## beta-Ti
DFT-LDA results
mean atomic volume: 15.9 Å^3/atom
expt.: volume = 17.68 Å³/atom (298 K, diffraction)

## SnPtTe4 (P2/m), -1.2% uniaxial strain along [010]
DFT (PBEsol) results
mean atomic volume: 26.9 Å^3/atom

## PbBi2RuO6 (Pmm2), at 12 GPa
DFT (PBEsol) results
mean atomic volume: 13.6 Å^3/atom

## barium calcium arsenide BaCaAs (I4/mmm)
SevenNet-l3i5 (machine-learned potential) results
mean atomic volume: 33.4 Å^3/atom

## BAlN2 (P3m1)
PET-MAD-S 1.6 (machine-learned potential) results
mean atomic volume: 8.2 Å^3/atom

## AgGaSeTe (Cm), uniaxial strain ε = -1.6% along [001]
r2SCAN meta-GGA results
mean atomic volume: 23.3 Å^3/atom

## NiAl2 (Cmcm)
DFT (PBEsol) results
mean atomic volume: 13.1 Å^3/atom

## europium zinc silicide EuZnSi (Immm)
PET-OMat-S (machine-learned potential) results
mean atomic volume: 22.1 Å^3/atom
expt.: EuZnSi (P63/mmc): volume = 23.02 Å³/atom (diffraction)